Simulation summary

| Formula | Symmetry | Case | Method | Result | observed |
|---|---|---|---|---|---|
| AsNbSi | P4/nmm | (110) biaxial strain, ε = -1% | SG4 | electronic density of states near the Fermi level (within about 0.2 eV) 0.192 states/eV per atom; E(ε) − E(0) 4.595 meV per atom; avg. in-plane stress (+ = tension) -4.500 GPa | - |
| Au₂CaMgSi | I4̄m2 | - | r²SCAN+SOC | electronic density of states near the Fermi level (within about 0.2 eV) 0.491 states/eV per atom | - |
| 1T-Sc2CCl2 | P-3m1 | - | rVV10 | mean atomic volume 18 A^3/atom | - |
| Ti2Nb2CN3 | Amm2 | - | DFT (r2SCAN) | enthalpy of formation -1.1 eV atom⁻¹ | - |
| Cu₂HgS₂SeSiTe | Cm | uniaxial [100] strain of -1.5%, laterally clamped | hybrid DFT (HSE06) | calculated smallest direct gap 1.247 eV; E(ε) − E(0) 1.981 meV per atom; axial stress under uniaxial loading (tensile positive) -1.891 GPa | - |
| Au₂HfTi | P4mm | pressurized to 2.5 GPa | DFT (r2SCAN) | min. optical phonon freq. at Γ (imag. as negative) 100.0 1/cm | - |
| In4Se3S2 | C2/m | - | DFT-PBEsol | bulk modulus B0 47 GPa | - |
| wurtzite InP | P6₃mc | under uniaxial strain of +0.75% in the [11̄00] direction | DFT (r2SCAN) | lattice parameter a 4.189 angstrom; lattice parameter c 6.834 angstrom; crystallographic density Dx 4.687 g/cm3; average nearest-neighbor distance 2.557 angstrom; shortest bond length from In to its first coordination sphere 2.557 angstrom; maximum first-shell In–neighbour separation r_max 2.564 angstrom | InP (P63mc): a = 4.142, c = 6.801 Å (nanostructure, X-ray diffraction); unstrained InP (F-43m): density 4.79 g/cm³ (300 K) |